With r²SCAN, we obtain for β-BaB4O7 a ρ of 4.55 g cm⁻³, a signed distance to the hull of all other phases (positive above) of -14 meV per atom and a cohesive energy of 6.70 eV/atom. When BaB4O7 (monoclinic, P21/c) is measured, the density is 3.57 g/cm³ (single crystal). With r²SCAN+U+rVV10, we obtain for Mn(HF2)2 in I4/mcm a maximum local magnetic moment of 4.41 Bohr magnetons, a volume magnetization μ_0M of 0.00 T and an energy of the lowest non-ferromagnetic order relative to the ferromagnetic state of -7 meV per magnetic atom. Calculations on monoclinic Li2Fe3NbO8 in Cc, no. 9 with r²SCAN+U yield an enthalpy of formation of -2.13 eV/atom. Calculations on tetragonal PbCdF4 in I4_1/amd, no. 141 with HSE06 yield a theoretical smallest direct band-gap energy E_g,dir of 5.49 eV. Calculations on monoclinic Na3LuSnO5 in C2/m, no. 12 (gap: HSE06, wavelength: 589, thickness: 500) with r²SCAN with independent particles and HSE06's gap, at 589 nm yield an index of refraction at λ = 589 nm (if hν is below the direct bandgap) of 1.82 and an optical birefringence at λ = 589 nm (provided ħω is below the direct bandgap) of 0.074. With r²SCAN+U+rVV10, we obtain for hexagonal Mn2WO6 in P6_322, no. 182 a ρ of 6.41 g cm⁻³ and a signed distance to the hull of all other phases (positive above) of 93 meV per atom. Calculations on rhombohedral RbLuO2 in R-3m, no. 166 with r²SCAN yield an atomic volume of 16.2 Å³ per atom. As measured, RbLuO2 (R-3m) has a volume of 15.98 Å³/atom (diffraction). Calculations on orthorhombic Nb4B3C in Cmcm, no. 63 with PBE yield an enthalpy of formation of -0.73 eV/atom. With r²SCAN, we obtain for triclinic MnNbF6 in P-1, no. 2 an atomic volume of 14.7 Å³ per atom. Experimentally, MnNbF6 (R-3) has a volume of 15.07 Å³/atom (4 K, diffraction). With PBE, we obtain for NaGdF4 in I41/a a magnetization M of 1.17 μ_B/atom. Calculations on ZnF2 in Pa-3 with HSE06 yield a theoretical smallest direct band-gap energy E_g,dir of 6.13 eV. When ZnF2 (P42/mnm) is measured, the band gap is 7.0 eV. Calculations on ScV4N5 in R-3m with r²SCAN yield an atomic volume of 8.9 Å³ per atom. Calculations on wulfenite (PbMoO4) in I41/a with PBEsol, quasi-harmonic to first order yield an average linear thermal expansion coefficient at 300 K (PBEsol) of 17.6 ×10⁻⁶ K⁻¹, a PBEsol mean coefficient of linear thermal expansion (CLTE) between 300 and 1000 K of 18.3 ×10⁻⁶ K⁻¹, an average Grüneisen parameter at 300 K (PBEsol) of 1.72 and a (∂P/∂T)_V at 300 K from PBEsol of 3.80 MPa/K. Measurements on it find a linear thermal expansion coefficient of 18.7 10⁻⁶/K (powder, 298 to 1173 K, high-temperature X-ray diffraction) and a Grüneisen parameter of 1.393 (298 K, Hill average from single-crystal elastic constants, ultrasonic pulse). Calculations on tetragonal BaMg(OH)4 in P4/nmm, no. 129 with r²SCAN yield a magnetization M of 0.00 μ_B/atom. With the learned potential PET-MAD, at its own relaxed structure and not DFT's, we obtain for PaRhAs in P63/mmc a volume V after geometry optimisation with a machine-learned force field of 18.85 Å³ per atom, a formation energy from a machine learning potential at its own optimized geometries of -1.228 eV/atom and a formation energy with respect to competing phases, with relaxations and energies from the same ML interatomic potential of -13 meV per atom. With PBEsol+DMFT at 600 K, paramagnetic, we obtain for orthorhombic NaRuO3 in Pnna, no. 52 (double counting: following, kelvin: 600) an energy gap from paramagnetic DMFT of 0.0 eV, a DMFT mass enhancement of 1.4, an electronic specific heat coefficient γ per formula unit from dynamical mean-field theory of 5.4 mJ/(mol K²), a largest screened local moment along one axis from paramagnetic DMFT of 0.5 Bohr magnetons and a maximum root-mean-square z component of the instantaneous local moment in DMFT of 1.78 Bohr magnetons. Calculations on tetragonal perovskite RbCaF3 with r²SCAN0 yield an enthalpy of formation of -3.79 eV/atom. With r²SCAN+rVV10, we obtain for monoclinic KNi2AlO6 in Cm, no. 8 an atomic volume of 12.7 Å³ per atom. With r²SCAN+U, we obtain for rhombohedral LiMnCl3 in R3c, no. 161 a theoretical smallest direct band-gap energy E_g,dir of 4.80 eV. Calculations on trigonal CoCu2 in P-3m1, no. 164 with r²SCAN yield an enthalpy of formation of 0.05 eV/atom. With r²SCAN, we obtain for monoclinic Pr2Y4O9 in Cm, no. 8 (remark: 4f moments left out) a magnetization M of 0.00 μ_B/atom. With r²SCAN, we obtain for rhombohedral Pb2CrOsO6 in R-3, no. 148 a maximum local magnetic moment of 2.27 Bohr magnetons, a volume magnetization μ_0M of 0.00 T and an energy of the lowest non-ferromagnetic order relative to the ferromagnetic state of -218 meV per magnetic atom. Calculations on tetragonal MgCo2Sn in I4/mmm, no. 139 with r²SCAN yield an enthalpy of formation of 0.04 eV/atom. Calculations on rhombohedral Na2MnScO3F in R3m, no. 160 with r²SCAN+U yield an atomic volume of 12.1 Å³ per atom. Calculations on CoGa2 in P4/mmm with r²SCAN yield a ρ of 7.52 g cm⁻³, a signed distance to the hull of all other phases (positive above) of -16 meV per atom, a cohesive energy of 3.67 eV/atom and a density of states at the Fermi energy of 0.52 per eV per atom. Calculations on tetragonal K2LiScF6 in P4/mmm, no. 123 with r²SCAN0 yield an enthalpy of formation of -3.63 eV/atom. With r²SCAN, we obtain for orthorhombic Th2AsON in Pmmn, no. 59 a ρ of 9.61 g cm⁻³, a signed distance to the hull of all other phases (positive above) of 14 meV per atom and a cohesive energy of 7.00 eV/atom. With r²SCAN+rVV10, we obtain for paraelectric SbSI a magnetization M of 0.00 μ_B/atom. Calculations on SrCrTeO6 in C2 (double counting: following, kelvin: 600) with PBEsol+DMFT at 600 K, paramagnetic yield a largest screened local moment along one axis from paramagnetic DMFT of 2.0 Bohr magnetons and a maximum root-mean-square z component of the instantaneous local moment in DMFT of 2.33 Bohr magnetons. With RPBE, we obtain for orthorhombic BeAl2C2 in Pnma, no. 62 (compare: mixture) a V_0 (RPBE) of 10.36 Å³ per atom and a ΔE_f (RPBE) of -0.074 eV/atom. Calculations on LiCuO2 in R-3m with r²SCAN yield an atomic volume of 8.6 Å³ per atom. Calculations on Ni3Be5Si in P3m1 with PBE yield a magnetization M of 0.00 μ_B/atom.